Simulation summary

Within HSE06, CoBO3 [R-3c] is found to have a bulk modulus K at the HSE06 level of 249 GPa, a G_HSE06 of 168 GPa and an E (HSE06) of 411 GPa. CaBe4CN2 [P4/mmm] was studied in HSE06, where its bulk modulus K at the HSE06 level equals 169 GPa, its G_HSE06 equals 100 GPa and its E (HSE06) equals 252 GPa. 3R-silver gallate was studied in HSE06, where its bulk modulus K at the HSE06 level equals 156 GPa, its G_HSE06 equals 49 GPa and its E (HSE06) equals 132 GPa. In the lab, AgGaO2 (R-3m) shows a bulk modulus of 169 GPa (3-layer polytype, powder, synchrotron XRD to 9.7 GPa). Within HSE06, CuGaSiSe4 [I-4] is found to have a bulk modulus K at the HSE06 level of 41 GPa, a G_HSE06 of 26 GPa and an E (HSE06) of 64 GPa. Within HSE06, rock-salt CdS [Fm-3m] is found to have a bulk modulus K at the HSE06 level of 81 GPa, a G_HSE06 of 38 GPa and an E (HSE06) of 98 GPa. Experimentally, CdS (P63mc) has a bulk modulus of 59 GPa and a Young's modulus of 45 GPa. Experimentally, CdS (hexagonal, P63mc) has a shear modulus of 15 GPa (polycrystal, 293 K). Within HSE06, α-aluminum(III) oxide is found to have a bulk modulus K at the HSE06 level of 258 GPa, a G_HSE06 of 164 GPa and an E (HSE06) of 406 GPa. When it is measured, the bulk modulus is 257 GPa (corundum, 298 K, isothermal, K' fixed at 4), the shear modulus is 162 GPa (corundum) and the Young's modulus is 386 GPa (α (corundum), ceramic, 99.9% pure).